Computed values

compound & symmetry & case & theory & remark & result & experimental value \\
\hline
Sc2O3 & C2/m & (100) surface, 11.3 Å film & DFT (r2SCAN) & - & surface energy per unit area 1.1 J/m² & - \\
ω-titanium & - & (0001) facet, 6.5 Å slab & DFT (PBE) & - & surface energy per unit area 1.9 J/m² & Ti (phase not stated): mean surface energy 1.7 J/m² (high temperature, printed temperature unit doubtful) \\
vacancy-ordered double perovskite cesium tellurium chloride & - & (111) facet, 6.0 Å slab & HSE06@PBE & - & ionization potential (IP) 6.5 eV & - \\
Bi₂Sb₂S₃Te₃ & - & titanium-on-antimony substitution (6-fold site) in a sheet, 1 in every 4 substituted & revPBE & doubtful & ionization potential (IP) 4.9 eV & - \\
SnSi₂Ge₃ & I4̄m2 & (100) facet, 8.2 Å film with H-terminated surfaces & DFT (PBE) & - & surface energy γ relative to the bulk crystal and gas-phase H₂ 0.263 J/m² & - \\
ordered WGe₀.₅Si₁.₅ & P4mm & (110) facet, 9.2 Å slab & rev-vdW-DF2 & - & vacuum work function 4.6 eV & - \\
nickel monosilicide (NiSi) & Pmmn & (010) facet, 9.9 Å slab & DFT (PBE) & - & theoretical band gap E_g 0.0 eV & bulk NiSi (Pnma): band gap 0 eV (metallic, no gap) \\
CuNiCo & Imm2 & - & DFT (PBEsol) & - & magnetic moment per atom 0.8 μB/atom & - \\
HfSSe & P3m1 & sheet, 1L & DFT (r2SCAN) & doubtful: it includes the strain energy of another functional's geometry & formation energy -1.7 eV/atom & - \\
B2 AlPt & - & (110) facet, 19.7 Å slab & optB88-vdW & - & mean density of states in a window of roughly ±0.2 eV centred on E_F 0.346 states/eV per atom & - \\
Ta2CS & R-3m & (11-20) surface, 11.3 Å film & DFT (PBE) & doubtful: it includes the strain energy of another functional's geometry & surface energy per unit area 2.0 J/m² & - \\
AlSc₂YN₄ & P2/m & - & PET-OMAD-S (machine-learned potential) & - & K_0 192 GPa & - \\
SnTiS₃Se & P3m1 & vanadium-on-titanium substitution, 1 in every 4 substituted & PBE+D3(BJ) & doubtful: the moment doesn't fit the electron count, so bands are partly filled on this k-mesh & total magnetic moment per cell 1.251 μB; maximum local spin moment 1.181 μB & - \\
BiSbS2Te & P2/m & - & PBE+D3(BJ) & doubtful & m_h* (harmonic average over directions) 0.424 m_0 & - \\
CoFe & C2/m & (100) surface, 16.9 Å film & DFT (PBE) & - & magnetic moment per atom 2.2 μB/atom & - \\
FeAgC₂O₆ & R3̄ & neutral carbon vacancy, 30-atom simulation cell, with respect to the elemental phases & DFT (PBE) & not the ground state & formation enthalpy 4.8 eV & - \\
MnCrGe2 & Fm-3m & - & DFT (LDA) & - & mean density of states in a window of roughly ±0.2 eV centred on E_F 0.778 states/eV per atom; mean magnitude of the group velocity on the Fermi surface 3.086 10⁵ m/s; spin polarization around the Fermi energy -26.40 %; maximum local spin moment 1.426 μB & - \\
Ca2NF & R-3m & - & DFT (PBE) & - & unit-cell parameter a 3.539 Å; c 17.44 Å & - \\
CsCl-type GaIr & - & - & DFT (PBEsol) & - & unit-cell parameter a 3.022 Å & a = 3.004 Å (diffraction) \\
Nb & Im-3m & (001) surface, 13.2 Å film & DFT (PBE) & - & mean nearest-neighbour distance 2.791 Å; distance between the top and bottom atomic planes of the slab 11.15 Å; shortest interatomic contact 2.742 Å & - \\
YTaW4 & F-43m & Nb substituting for Ta, 1 in 4 & revTPSS & - & mean density of states in a window of roughly ±0.4 eV centred on E_F 0.474 states/eV per atom & - \\
CdZnMg₂Te₄ & Pm & - & DFT (PBEsol) & - & volume 32 Å³/atom & - \\
ordered Ge₀.₄Si₀.₆ & C2/m & (001) facet, 16.0 Å film with H-terminated surfaces & DFT (PBEsol) & - & electron affinity 3.8 eV & - \\
beta-gallium nitride & - & magnesium-on-gallium substitution, 1 in every 16 substituted & DFT (PBE) & - & theoretical largest energy gap near the Fermi level 1.979 eV; theoretical highest occupied to lowest unoccupied eigenvalue gap 0.000 eV & undoped GaN (zincblende, F-43m): band gap 3.28 eV \\
Ga2NAs & R3m & (11-20) surface, 7.1 Å film & PBE+D3 & doubtful: it includes the strain energy of another functional's geometry & surface energy per unit area 0.4 J/m² & - \\
rutile-type silica & - & - & PBE0@PBE & - & theoretical largest energy gap near the Fermi level 8.437 eV; theoretical highest occupied to lowest unoccupied eigenvalue gap 8.437 eV & optical gap 8.75 eV (single crystal, 290 K, optical absorption threshold) \\
Al₂GaInP₄ & Pm & germanium-on-phosphorus substitution (next to 1 Al, 2 Ga and 1 In), 25% Ge doping & DFT (LDA) & - & theoretical highest occupied to lowest unoccupied eigenvalue gap 0.000 eV & - \\
La2Ti2SiO9 & C2/m & neutral La vacancy (7-fold site), 28-atom cell & DFT (PBEsol) & - & total magnetic moment per cell 2.999 μB; maximum local spin moment 0.620 μB & - \\
NaC & I41/acd & (110) surface, 9.5 Å film & PBE0@PBE & - & ionization potential (IP) 6.2 eV & - \\
L12 Pd3Fe & Pm-3m & (111) surface, 4.4 Å film & DFT (PBEsol) & - & mean density of states in a window of roughly ±0.2 eV centred on E_F 1.028 states/eV per atom; spin polarization around the Fermi energy -56.04 %; maximum local spin moment 3.280 μB & - \\
HfNbCP & P4/mmm & - & PET-OMat-S (machine-learned potential) & - & volume 15 Å³/atom & - \\
rutile (titanium dioxide) & - & (110) facet, 6.4 Å slab & DFT (LDA) & - & ionization potential (IP) 7.8 eV & ionisation energy 8 eV ((110) face) \\